compound  space group  system  lab value  theory  remark  result
CuIn2SnBi  P3m1  -  -  MACE-MPA-0 (machine-learned potential)  without LO-TO splitting  highest optical phonon frequency at Γ 130 cm-1
tetragonal BaSiN2  I-42d  -  BaSiN2 (Cmce): volume = 15.09 Å³/atom (150 K, diffraction)  DFT-HSE06  -  atomic volume 14 Å³/atom
trigonal SrCa2O3  P-3m1  at 4 GPa  -  DFT-r2SCAN  -  lowest optical-branch frequency at the BZ center (negative for an imaginary mode) 129.5 cm-1; average κL at room temperature 13.27 W/(m K); lattice thermal conductivity κ⊥ (normal to c) at room temperature 14.34 W/(m K); c-axis lattice thermal conductivity at room temperature 11.12 W/(m K); direction-averaged lattice contribution to the thermal conductivity at room temperature with every element isotopically pure 13.46 W/(m K)
monoclinic Al2S3 (aluminum sulfide)  C2/m  -2% biaxial strain in the (001) plane  unstrained Al2S3 (wurtzite): band gap = 4.1 eV (298 K)  r2SCAN-L  -  calculated E_gap 2.6 eV